Computed values

LaScGeN2O2 in P3m1 by RPA@r2SCAN -> formation energy -1.73 eV atom⁻¹
zircon-type scandium vanadate, +2% isotropic strain within the (001) plane by hybrid DFT (HSE06) -> a 6.925 angstrom, c 6.032 angstrom, mass density 3.672 g/cm³, mean NN distance 1.781 angstrom, shortest bond length from V to its first coordination sphere 1.698 angstrom, first-shell V bond distance (max.) 1.698 angstrom; vs experimental value: unstrained ScVO4 (I41/amd): a = 6.788, c = 6.139 Å (296 K, diffraction), density = 3600 kg/m³
C20H16Br2 in P-1, -0.75% biaxial strain in the (001) plane by HSE06+D3 (remark: doubtful) -> directionally averaged hole effective mass (harmonic mean) 6.381 m_0
GeTe2 (germanium ditelluride) in I4/mcm by DFT-PBEsol -> mass density 6.794 g/cm³, mean NN distance 2.931 angstrom, a 6.590 angstrom, c 7.381 angstrom, average Ge-site bond length (8 nearest neighbors) 3.108 angstrom
BaPb4Se5 in Immm by SCAN (remark: doubtful: it includes the strain energy of another functional's geometry) -> formation energy -0.94 eV atom⁻¹
COTe in R3m, +1% uniaxial strain along [11-20] by optB88-vdW -> strain energy 0.081 meV/atom, uniaxial stress (+ tensile, − compressive) 0.096 GPa
Ba2CuO2ClBr in I4mm by DFT (r2SCAN) -> V/N 21.1 Å³ per atom
Hf2ZrCo9 in R-3m by DFT (r2SCAN) (remark: doubtful: a missing or small moment may come from starting with too little spin, or none) -> formation energy -0.10 eV atom⁻¹